Computed values

Q: What does PBE give for cubic CuSe (copper(II) selenide) (space group F-43m, #216)?
A: The volume is 21.0 Å³ per atom.
In experiments on CuSe (P63/mmc), the volume is 19.31 Å³/atom (diffraction).